First-principles data

Formula & Symmetry & System & Theory & Remark & Result & lab value \\
\hline
Rb₃MoO₅H & C2 & - & r²SCAN & - & volume 18.8 Å³ per atom & - \\
layered CoLiO₂ & R3̄m & - & r²SCAN & - & shear modulus 102 GPa; Young's modulus 254 GPa & shear modulus 80 GPa (pulse-echo ultrasound), Young's modulus 198 GPa (pulse-echo ultrasound) \\
HfO₂ with a vacant four-coordinated site next to titanium and yttrium under Δμ(O) = −3 eV conditions & - & - & our DFT code (r2SCAN, Freysoldt) & - & depth of the first electron 1.77 eV; relaxation energy of the first electron 1.01 eV; correlation energy U 0.522 eV & - \\
Zn₂CuPd & Pmmn & - & r²SCAN & - & density 9.40 g/cm³; energy above competing phases 21 meV/atom; cohesive energy 3.07 eV/atom; states at Fermi level 0.31 per eV per atom & - \\
Pt3In3Ga4 & Im-3m & (110) surface, another cut & r2SCAN+rVV10 & - & surface energy 1.19 J/m² & - \\
BAs doped to 10^19.42 cm⁻³ with beryllium, grown at 775 °C in 10^−3 bar of hydrogen with the anion chemical potential a fraction 0.5 of the way from the anion-poor to the anion-rich limit, and subsequently annealed at 575 °C & - & - & VASP (PBEsol with hybrid band edges) & - & log10 of the holes per cm³ 19.42; acceptor level 0.0474 eV; log10 of the compensating charge per cm³ 12.01; supersaturation 0.231 eV & - \\
GaSb strained by +1.6% & - & - & HSE with spin-orbit coupling, exact exchange interpolated by composition & - & height of the lowest X or L valley 0.261 eV & - \\
AlGaIn₄Au₂ & Amm2 & - & r²SCAN & - & density 8.80 g/cm³; energy above competing phases 95 meV/atom; cohesive energy 3.03 eV/atom; states at Fermi level 0.32 per eV per atom & - \\
ZnTlF₃ & Pm3̄m & - & r²SCAN & - & volume 14.0 Å³ per atom & - \\
CdBaO₂ (011) surface & Pnma & - & r2SCAN+rVV10 & - & surface energy 1.06 J/m² & - \\
HfN on nitride planes Al·Ga·Al·Ga·Al·Ga·Al·Ga·Al·Ga·Al on GaN at +0% strain, In in channel plane 2 & - & - & our DFT code (LDA) & planes in order from the GaN & sheet density 18.2 10¹²/cm²; mean barrier height 0.739 eV; least buckling of a nitride plane 0.55 Å; depth of the electron gas 3.09 Å; subband splitting 0.851 eV & - \\
2H-NiBaO₃ & P6₃/mmc & - & r²SCAN & - & volume 13.2 Å³ per atom & volume 13.20 Å³/atom (diffraction) \\
CsAs₄O₆F & P6/mmm & - & HSE06+D3 & - & volume 18.4 Å³ per atom & - \\
PdK₂F₄ & P4/mmm & no spin & r2SCAN+rVV10 & - & density 3.51 g/cm³; cohesive energy 3.81 eV/atom & - \\
Sc₈CuK₇Cl₁₆F₁₆ & Fmm2 & - & HSE06 & - & calculated band gap 3.87 eV & - \\
crystal of WS₂ grown at anion share 0.85 and a temperature of 1100 °C, with niobium doping of 10^20.55 per cm³ & - & - & our DFT code (r2SCAN) & - & log10 of the holes per cm³ 20.55; supersaturation -0.248 eV & - \\